Simulation summary

compound, space group, case, theory, calculated band gap [eV], experiment
HgGa4As4Se, Cm, -, HSE06+D3, 1.21, -
C2UV, Pnma, -, r²SCAN+rVV10, 0.00, -
jadeite (AlNaO6Si2), -, -, HSE, 7.50, -
Ag18MnN6O18Se5, P1, -, HSE, 0.65, -
lithium antimonate (LiSbO3), R-3, -, HSE, 4.90, -
CdMg5S6, C2/m, -, DD-RSH-CAM with spin-orbit coupling, 3.68, -
CuSbTe2, Pnma, -, HSE, 0.76, -
ilmenite-type MgSnO3, R-3, -, DD-r²SCANH with spin-orbit coupling, 5.94, "MgSnO3 (phase not stated): optical gap 3.38 eV (film, direct allowed, spray-deposited from 1:1 Mg:Sn solution, annealed at 500 C, Tauc plot)"
F5SrY, C2/c, -, HSE, 9.49, -
Ag2InTe3, C2/m, -, HSE, 0.00, -
Ag2CdS3SiTe, Cm, -, HSE, 1.50, -
lead(II) pyrophosphate (Pb2P2O7), P-1, start: r²SCAN, GW (G0W0 from r²SCAN), 5.98, -
orthorhombic germanium(IV) sulfide, -, -, HSE, 3.53, GeS2 (amorphous): optical gap 3.15 eV
BiInSe3, R3m, -, HSE06+D3, 1.08, "BiInSe3 (alloy, R-3m): band gap 0.85 eV (film, optical)"
Sr3Sb2O8, R-3m, -, HSE, 4.51, -
NSnTh, P4/nmm, -, HSE, 0.00, -
Cu2HgS4Si, Pmn21, -, an optimally tuned hybrid with spin-orbit coupling, 1.87, -
AgCdCuGeSe4, I-4, -, HSE06+D3, 0.95, -
In18Mo2O36Te, P-3, -, HSE, 3.43, -
Br2SSr2, P-3m1, -, an optimally tuned hybrid with spin-orbit coupling, 5.71, -
Ga2SrTe4, Cccm, -, HSE, 1.07, "Ga2SrTe4 (I4/mcm): band gap 0.93 eV (powder, 295 K, diffuse reflectance)"
strontium zirconium oxide (SrZrO3), Pnma, -, DD-r²SCANH with spin-orbit coupling, 6.34, -
lithium diselenide (Li2Se2), P-1, -, HSE, 1.62, -
Hg3Rb2Se4, Ibam, -, HSE, 2.11, -